DFT results

formula; symmetry; case; theory; remark; theoretical minimum vertical band gap [eV]; measured
rock-salt sodium bromide; -; ε_[001] = +1%, uniaxial; GGA-PBE; -; 4.058; unstrained NaBr (NaCl structure, Fm-3m): band gap 7.5 eV (approximate value)
SnGe₃SSe₃; Pm, no. 6; ε_[010] = +3.6%, uniaxial; HSE06@PBE; -; 1.247; -
ordered Sn₀.₂₅Ge₀.₆₂₅Si₀.₁₂₅; Pm, no. 6; ε_[100] = +4.5%, uniaxial; HSE06; doubtful: the step to a band edge, which was taken from another method's bands, may not hold here; 0.233; -
Ga₃AlAs₃Sb; Cm, no. 8; strained +3.6% in shear between [010] and [100]; HSE06@PBE; -; 1.027; -
LiScS₂; R-3m, no. 166; -; HSE06; -; 3.644; -
LiBiSn2O6; R3; at 6 GPa; GGA-PBE; -; 2.766; -
CsPbClI₂; Pmmm, no. 47; P = 4 GPa; GGA-PBE; -; 2.363; -
ordered KCl₀.₅Br₀.₅; R-3m, no. 166; biaxially strained by +1.6% in the (0001) plane; GW (G0W0 from PBE); -; 7.189; -
MgCd₃S₂Se₂; P3m1, no. 156; in the MgZn₃S₂Se₂ lattice; HSE06@PBE; -; 2.164; -
gamma-indium monoselenide; -; -; PBE+D4; -; 0.260; smallest direct gap 1.35 eV (rhombohedral)
Li₂TaNbO₆; R3, no. 146; (0001)-plane biaxial strain: +2.4%, cell clamped out of plane; HSE06; -; 4.958; -
PbAl2TiO6; I-42m; -; AM05; -; 1.417; -
LiBaBi; P-62m, no. 189; under uniaxial strain of +2% in the [0001] direction, other dimensions fixed; r2SCAN+D3(BJ); -; 0.978; -
anatase hafnia; I4₁/amd, no. 141; -; SCAN; -; 5.229; HfO2 (monoclinic, P21/c): smallest direct gap 5.61 eV (powder, 300 K, diffuse reflectance)
Al₃As₂Sb; P3m1, no. 156; biaxially strained by +1% in the (0001) plane; GW (G0W0 from PBE); -; 1.132; -
BaCaSn₂O₆; P4/mmm, no. 123; -; HSE06@PBE; -; 3.730; -
ordered Mg₀.₅Zn₀.₅O; R-3m, no. 166; -; HSE06@PBE; -; 4.845; Mg0.5Zn0.5O (alloy, P63mc): band gap 4.5 eV (film)
TiSn₃S₈; R-3m, no. 166; under uniaxial strain of +2% in the [1-100] direction, other dimensions fixed; HSE06; -; 1.403; -
rhodium triantimonide skutterudite; -; in the CoSb₃ lattice; HSE03; -; 0.377; -
ordered Sn₀.₂Si₀.₈; Cm, no. 8; -; HSE06@PBE; -; 1.047; -
fluorite titania; Fm-3m, no. 225; -; MS2; -; 2.215; TiO2 (anatase, I41/amd): smallest direct gap 3.5 eV
indium monosulfide (InS); -; two-dimensional (2D) nanosheet; WC; -; 2.248; -
Ca₂In₂O₅; C2/c, no. 15; -; HSE06; -; 2.496; -
InCu₇O₄; C2/m, no. 12; -; r²SCAN; -; 0.695; -
CdPbO₂; -; two-dimensional (2D) nanosheet, isotropic in-plane strain of -2%; MS2; -; 2.818; -
β-quartz germania; -; -; HSE06@PBE; -; 5.183; GeO2 (rutile, P42/mnm): band gap 4.68 eV (10 K, optical absorption)
tungsten telluride (WTe₂); -; two-dimensional (2D) nanosheet; PBE0@PBE; -; 2.300; -
Sn₂GeSi₃N₈; Pm, no. 6; ε_[001] = -3.6%, uniaxial; HSE06@PBE; -; 3.258; -
Al2TeSe; R3m; +2.25% shear strain between [11-20] and [0001]; HSE06; -; 2.031; -
GaAl₂Sb₃; P3m1, no. 156; ε_[0001] = +2.4%, uniaxial; HSE06@PBE; -; 0.897; -
SnSi7; Pmm2; at 2 GPa; GGA-PBEsol; doubtful: the gap is so narrow that the bands may be crossed or inverted; 0.229; -
TiSn2S4Se2; P3m1; +4.5% shear strain between [1-100] and [0001]; HSE03; -; 0.875; -